LiV3O8 (P21/m): theory against experiment

### Volume
| source | value | notes |
|---|---|---|
| lab | 11.48 Å³/atom | diffraction |
| revPBE | 12.45 Å³/atom | calculated |
| hybrid DFT (HSE06) | 11.36 Å³/atom | calculated |
| MS2 | 11.23 Å³/atom | calculated |
| DFT (r2SCAN) | 11.22 Å³/atom | calculated |
| AM05 | 11.52 Å³/atom | calculated |
| B3LYP | 11.71 Å³/atom | calculated |
| DFT (LDA) | 10.61 Å³/atom | calculated |
| HSE06+D3 | 10.78 Å³/atom | calculated |
| r2SCAN+rVV10 | 10.98 Å³/atom | calculated |
| PBE+U | 11.81 Å³/atom | calculated |
| PBE0 | 11.35 Å³/atom | calculated |
| BEEF-vdW | 11.87 Å³/atom | calculated |
| DFT (PBE) | 11.8 Å³/atom | calculated |
| DFT (PBEsol) | 11.23 Å³/atom | calculated |